First-principles data

1. LaCdAsSe (P3m1): r2SCAN+rVV10 atomic volume 29 Å³/atom
2. KRh2P2 (I4/mmm): r2SCAN meta-GGA atomic volume 20 Å³/atom; vs measured: volume 19.59 Å³/atom (diffraction)
3. TaO(AsO4) (Pca2_1): r2SCAN meta-GGA atomic volume 15 Å³/atom
4. Zr5Sn2Si (I4/mcm): r2SCAN meta-GGA atomic volume 21 Å³/atom
5. CdZn2GeAs2S2 (I-4m2): r2SCAN meta-GGA atomic volume 22 Å³/atom
6. InTaS2 (P-6m2): r2SCAN+rVV10 atomic volume 20 Å³/atom
7. Y17Zr20N40 (R3m): r2SCAN meta-GGA atomic volume 14 Å³/atom
8. B3As2P (Imm2): r2SCAN meta-GGA atomic volume 13 Å³/atom
9. K2Ba2O3 (R-3m): r2SCAN+rVV10 atomic volume 21 Å³/atom
10. MgSc5Nb6O24 (P-1): r2SCAN meta-GGA atomic volume 12 Å³/atom
11. Hf13C8N3S3 (P3m1): r2SCAN meta-GGA atomic volume 14 Å³/atom
12. CsNi2B2 (P21/c): r2SCAN meta-GGA atomic volume 18 Å³/atom
13. Sr5Te2S3 (P-3m1): r2SCAN+rVV10 atomic volume 31 Å³/atom
14. CsSi3P3 (C2/m): r2SCAN+rVV10 atomic volume 24 Å³/atom
15. Sb4As2Se3 (C2/m): r2SCAN+rVV10 atomic volume 28 Å³/atom
16. Hf3ZrO8 (P-1): r2SCAN+rVV10 atomic volume 11 Å³/atom
17. CsSc3Ta2W2O16 (C2/c): HSE06 hybrid DFT atomic volume 13 Å³/atom
18. HoSc7Se2 (Pma2): r2SCAN meta-GGA atomic volume 24 Å³/atom
19. Ti2Nb21S43 (R3): r2SCAN+rVV10 atomic volume 20 Å³/atom
20. Y2HfN3 (Immm): r2SCAN meta-GGA atomic volume 13 Å³/atom
21. TiWMo6Co8Si8 (Pm): r2SCAN meta-GGA atomic volume 12 Å³/atom
22. ThVN3 (Pm-3m): r2SCAN meta-GGA atomic volume 11 Å³/atom
23. Cr3Si-type Mo3Sn: r2SCAN meta-GGA atomic volume 17 Å³/atom
24. AgAlO2 (P63/mmc): r2SCAN meta-GGA atomic volume 11 Å³/atom; vs measured: volume 11.09 Å³/atom (diffraction)
25. SrCaCu4 (Imm2): r2SCAN meta-GGA atomic volume 19 Å³/atom
26. CsPaP2 (R-3m): r2SCAN+rVV10 atomic volume 31 Å³/atom
27. Cd15PdTe15 (Pc): r2SCAN meta-GGA atomic volume 34 Å³/atom
28. magnesium dodecaboride (Fm-3m): r2SCAN+rVV10 atomic volume 8 Å³/atom
29. BaGeAs2 (I-42d): r2SCAN meta-GGA atomic volume 28 Å³/atom
30. HfTi3Ir4 (I4/mmm): r2SCAN meta-GGA atomic volume 16 Å³/atom
31. AgCuBeSiTe4 (I-4): HSE06 hybrid DFT atomic volume 27 Å³/atom
32. BiGeTe3 (R-3): r2SCAN+rVV10 atomic volume 34 Å³/atom